Computed values

r2SCAN gives Ga$_{3}$BAs$_{2}$Sb$_{2}$ in Pmm2 an E$_{form}$ of -0.1 eV atom⁻¹.
PET-OMAD-S (machine-learned potential) predicts that Hg$_{3}$NI$_{3}$ in Pm has a volume of 30 Å3/atom.
HISS predicts that La4Sc in R-3m (at 2 GPa) has a volume of 34 Å3/atom.
PBEsol predicts that the W-Co compound WCo$_{5}$ in P$\bar{6}$2m (remark: without LO-TO splitting) has a highest Γ-point phonon frequency of 296 cm^-1.
MACE-MPA-0 (machine-learned potential) gives ZnIn$_{2}$SnP$_{4}$ (zinc indium tin phosphide) in I$\bar{4}$2m an E$_{form}$ of -0.2 eV atom⁻¹.
PBEsol predicts that CsMgBeI5 in P1 has a Debye temperature from elastic constants of 88.70 K.
PBEsol predicts that La2PdAl6 in P-3m1 has a volume of 20 Å3/atom.
HSE06 gives Zr$_{3}$STe$_{5}$ in P3m1 (remark: doubtful: it includes the strain energy of another functional's geometry) an E$_{form}$ of -1.2 eV atom⁻¹.
r2SCAN gives BaSr$_{3}$Ca$_{2}$S$_{6}$ (barium strontium calcium sulfide) in Cm a calculated bandgap of 2.7 eV.
r2SCAN+rVV10 gives the Sc-Ru-Ni-Ga compound ScRuNiGa in F$\bar{4}$3m a volume of 14 Å3/atom.
rSCAN predicts that Cs3FCl2 in P-3m1 (remark: doubtful: it includes the strain energy of another functional's geometry) has an E$_{form}$ of -2.4 eV atom⁻¹.
LDA predicts that LiScRhSb in F-43m has a m$_{h}$* (harmonic average over directions) of 0.390 m0.
In experiments on CuSbS2 (orthorhombic chalcostibite, Pnma), the highest zone-centre phonon is 332 cm⁻¹ (film, Raman spectroscopy). rVV10 predicts that chalcostibite copper antimony disulphide (remark: without LO-TO splitting) has a highest Γ-point phonon frequency of 316 cm^-1.
PBEsol gives In$_{2}$GeTe in I$\bar{4}$2d ((001) biaxial strain, ε = -1.6%) (remark: without LO-TO splitting) a highest Γ-point phonon frequency of 244 cm^-1.
r2SCAN+SOC gives LaZnSi (lanthanum zinc silicide) in P$\bar{6}$m2 a calculated bandgap of 0.0 eV.
r2SCAN predicts that the Ti-Ir-Al compound TiIr$_{2}$Al in Fm$\bar{3}$m has a lowest optical phonon frequency at Γ (imaginary shown as negative) of 50.34 cm^-1.
HSE06 gives LiLaTe$_{2}$ (lithium lanthanum telluride) in P$\bar{3}$m1 a calculated direct band gap of 2.164 eV.
Experimentally, LiZnN (F-43m) has a band gap of 1.98 eV (photoacoustic spectroscopy). HSE06@PBE predicts that lithium zinc nitride in F$\bar{4}$3m has a calculated bandgap of 1.9 eV.
r2SCAN predicts that MgCdHg$_{2}$Te$_{4}$ (magnesium cadmium mercury telluride) in P$\bar{4}$2m has an electron band mass of 0.07 m0.
r2SCAN gives BaSrSi4 in F-43m a m$_{h}$* (harmonic average over directions) of 0.294 m0.
LDA predicts that Ta5Cr in P4/mmm has a volume of 16 Å3/atom.
r2SCAN+D3(BJ)-ATM predicts that Ca$_{2}$MgN$_{2}$ (calcium magnesium nitride) in C2/m (ε$_{biax}$ = +1% in the (001) plane, all other strains zero) has a calculated bandgap of 0.5 eV.
r2SCAN+rVV10 predicts that GeSe2O8 in C2/m has an electron band mass of 0.54 m0.
r2SCAN gives SnSi3CGe3 in Pmm2 a calculated bandgap of 0.3 eV.
HISS gives the Nb-W compound Nb$_{2}$W in I4/mmm a volume of 17 Å3/atom.
Experimentally, Ta2Se3 (P21/m) has a = 6.495, b = 3.408, c = 9.206 Å (cell quoted from ICSD 42982, on the paper's own axes). Experimentally, unstrained Ta2Se3 (Mo2S3 type, P21/m) has a density of 10.04 g/cm³ (X-ray density, X-ray diffraction). r2SCAN predicts that Ta$_{2}$Se$_{3}$ (tantalum selenide) in P2$_{1}$/m ((010) biaxial strain, ε = -3%) has a length of lattice vector a of 6.415 Å, a cell parameter along the b axis of 3.503 Å, a c-axis lattice parameter of 8.992 Å, a density of 10.16 g/cc, a mean nearest-neighbor separation of 2.556 Å and a minimum first-shell coordination distance d$_{min}$ of Se of 2.495 Å.
r2SCAN predicts that TlAuI$_{2}$ (thallium gold iodide) in C2/m (+1% strain applied along the [001] axis) (remark: doubtful: two programs disagree under PBEsol) has a length of lattice vector a of 9.320 Å.
vdW-DF3-opt1 gives La$_{6}$N$_{4}$SeS in C2/m an E$_{form}$ of -1.8 eV atom⁻¹.
PBEsol gives SrThCl$_{6}$ (strontium thorium chloride) in R$\bar{3}$ (shear strain of +1.5% between the [11$\bar{2}$0] and [0001] directions) a lowest optical phonon frequency at Γ (imaginary shown as negative) of 47.41 cm^-1, a mean electronic dielectric constant ε$_{∞}$ of 2.951 and a n$_{avg}$ (long-wavelength limit, mean over directions) of 1.718.
PBEsol gives the Zn-Au-Al compound ZnAu$_{2}$Al in P4/mmm (remark: without LO-TO splitting) a highest Γ-point phonon frequency of 220 cm^-1.
DD-r2SCANH predicts that CuGaCl$_{4}$ (copper gallium chloride) in I$\bar{4}$ (ε$_{biax}$ = +2% in the (001) plane, all other strains zero) has a calculated direct band gap of 5.691 eV.
PET-OMAD-S (machine-learned potential) predicts that Nb6RhPt in Pm-3 has a Hill shear modulus of 74.69 GPa, a VRH Young's modulus of 198.2 GPa, an ω$_{max}$(Γ) of the simulation cell of 263.9 cm^-1, a mixing enthalpy with respect to Pm$\bar{3}$n Nb$_{3}$Pt and Pm$\bar{3}$n Nb$_{3}$Rh of 1.138 meV/atom, an isotropic Poisson ratio (VRH) of 0.326 and a longitudinal sound velocity v$_{l}$ (polycrystalline) of 5.236 km s⁻¹.